First-principles data

Measurements on Ag6SrO4 (Pnna) find a volume of 16.39 Å³/atom (diffraction). r²SCAN gives orthorhombic Ag₆SrO₄ (space group #52) a cell volume per atom of 16 Å^3/atom. r²SCAN+rVV10 predicts that trigonal RhCaRbCl₆ (space group #149) has a cell volume per atom of 30 Å^3/atom. r²SCAN predicts that tetragonal Fe₄Ti₅Hf (space group #123) has a cell volume per atom of 14 Å^3/atom. r²SCAN predicts that monoclinic Tm₄O₇BCl (space group #14) has a cell volume per atom of 13 Å^3/atom. r²SCAN gives orthorhombic AgCo₂Zr₆ (space group #71) a cell volume per atom of 20 Å^3/atom. r²SCAN gives monoclinic Au₂Ag₅ (space group #15) a cell volume per atom of 17 Å^3/atom. r²SCAN gives hexagonal In₃Y₁₀As₃ (space group #189) a cell volume per atom of 27 Å^3/atom. r²SCAN gives orthorhombic Mn₂Mo₃TiB₄ (space group #38) a cell volume per atom of 11 Å^3/atom. r²SCAN predicts that tetragonal Zn₄Zr₅Hf (space group #123) has a cell volume per atom of 19 Å^3/atom. r²SCAN gives rhombohedral TcCdBi₂O₆ (space group #146) a cell volume per atom of 14 Å^3/atom. r²SCAN gives monoclinic In₃Zn₂Ba₃ (space group #12) a cell volume per atom of 33 Å^3/atom. r²SCAN gives cubic Rh₇W (space group #225) a cell volume per atom of 14 Å^3/atom. r²SCAN gives Ni9Si4B2 (space group I-42m) a cell volume per atom of 10 Å^3/atom. r²SCAN gives hexagonal V₄RuS₈ (space group #194) a cell volume per atom of 16 Å^3/atom. r²SCAN predicts that tetragonal GaZn₂PtRh₄ (space group #123) has a cell volume per atom of 14 Å^3/atom. r²SCAN gives La3Cu2Ag (space group P4/mmm) a cell volume per atom of 25 Å^3/atom. r²SCAN gives cubic Fe₄HfSb (space group #216) a cell volume per atom of 15 Å^3/atom. r²SCAN gives orthorhombic SnAlY₂ (space group #38) a cell volume per atom of 26 Å^3/atom. r²SCAN+rVV10 gives rhombohedral BiMgBaI (space group #166) a cell volume per atom of 40 Å^3/atom. Measurements on SrUO8Se2 (P-1) find a volume of 16.19 Å³/atom (diffraction). r²SCAN gives triclinic SrUO₈Se₂ (space group #2) a cell volume per atom of 16 Å^3/atom. r²SCAN+rVV10 gives FrZnI3 (space group Cmc21) a cell volume per atom of 42 Å^3/atom. r²SCAN gives Pd2Au2Sn (space group Imma) a cell volume per atom of 18 Å^3/atom. r²SCAN gives rhombohedral RhNi₂Si₄ (space group #166) a cell volume per atom of 13 Å^3/atom. r²SCAN predicts that tetragonal CuLi₆Cl₈ (space group #139) has a cell volume per atom of 18 Å^3/atom. Experimentally, Cu7PSe6 (Pna21) has a volume of 18.37 Å³/atom (diffraction). r²SCAN predicts that α-Cu₇PSe₆ has a cell volume per atom of 18 Å^3/atom. r²SCAN gives orthorhombic TaSr₅N₅ (space group #57) a cell volume per atom of 19 Å^3/atom. As measured, HoAuGe (P63mc) has a volume of 20.22 Å³/atom (diffraction). r²SCAN gives HoAuGe (space group P63mc) a cell volume per atom of 20 Å^3/atom. r²SCAN+rVV10 gives rhombohedral Cd₃SrCl₈ (space group #166) a cell volume per atom of 26 Å^3/atom. r²SCAN predicts that LiAgPuS3 (space group P21/m) has a cell volume per atom of 21 Å^3/atom. r²SCAN predicts that monoclinic WYbN₃ (space group #15) has a cell volume per atom of 15 Å^3/atom. r²SCAN predicts that tetragonal Sn₄Cu₂NbTi (space group #99) has a cell volume per atom of 19 Å^3/atom. r²SCAN gives monoclinic IrMgNa₂O₄ (space group #10) a cell volume per atom of 11 Å^3/atom.